DFT results

Compound	Symmetry	Case	experimental value	Theory	Remark	Result
HgMnTe₂	P4̄m2	substitutional Al impurity at the Hg site (Al_Hg), substitution level 1/8	-	LDA	-	computed widest gap near the Fermi level 0.664 eV; computed gap between filled and empty levels 0.000 eV
ordered Cd₀.₈Hg₀.₂S	Cm	neutral Hg self-interstitial (Hgᵢ), 30-atom simulation cell	-	HSE06@PBE	-	computed widest gap near the Fermi level 0.877 eV; computed gap between filled and empty levels 0.877 eV
Hf₂GeSiO₈	I4̄m2	neutral O self-interstitial (Oᵢ), 48-atom simulation cell	-	AM05	-	computed widest gap near the Fermi level 4.056 eV; computed gap between filled and empty levels 4.056 eV
15R-ZnS	-	substitutional Se impurity at the S site (Se_S) (site 4 of 5), substitution level 1/20	undoped ZnS (phase not stated): band gap 3.68 eV (300 K, direct)	HSEsol	-	computed widest gap near the Fermi level 3.163 eV; computed gap between filled and empty levels 3.163 eV
wurtzite BN	-	zinc atom occupying a boron lattice site, substitution level 1/24	undoped BN (hexagonal, P63/mmc): band gap 5.97 eV (bulk)	WC	-	computed widest gap near the Fermi level 4.889 eV; computed gap between filled and empty levels 0.000 eV
Ga₂S₂Te	I4₁md	substitutional Pb impurity at the Ga site (Pb_Ga), substitution level 1/12	-	LDA	-	computed widest gap near the Fermi level 0.991 eV; computed gap between filled and empty levels 0.000 eV
ordered Sc₀.₅Al₀.₅N	P4̄m2	neutral Al vacancy (V_Al), 32-atom simulation cell	-	r2SCANh	-	computed widest gap near the Fermi level 2.204 eV; computed gap between filled and empty levels 0.827 eV; net spin moment of the cell 3 μB; largest spin moment on one atom 0.451 μB
InBr	Cmcm	-	band gap 2.13 eV (an indirect exciton gap, at 2 K, by wavelength-modulated absorption, on a single crystal)	LDA	-	computed widest gap near the Fermi level 0.450 eV; computed gap between filled and empty levels 0.450 eV
CsCaBr₃	P6₃/mmc	neutral Ca vacancy (V_Ca), 30-atom simulation cell	-	HSE06	doubtful: the cell's symmetry or starting geometry may have kept it from a lower structure	computed widest gap near the Fermi level 4.751 eV; computed gap between filled and empty levels 0.314 eV; largest spin moment on one atom 0.241 μB
GeCu₂O₄	Fddd	-	-	PBE+D3	doubtful	computed widest gap near the Fermi level 1.478 eV
LiAg₃O₂	Ibam	-	-	LDA	-	computed widest gap near the Fermi level 0.815 eV; computed gap between filled and empty levels 0.815 eV
ScAl₂InO₆	R3	neutral In-on-Sc antisite defect (In_Sc), 40-atom simulation cell	-	MS2	-	computed widest gap near the Fermi level 3.542 eV; computed gap between filled and empty levels 3.542 eV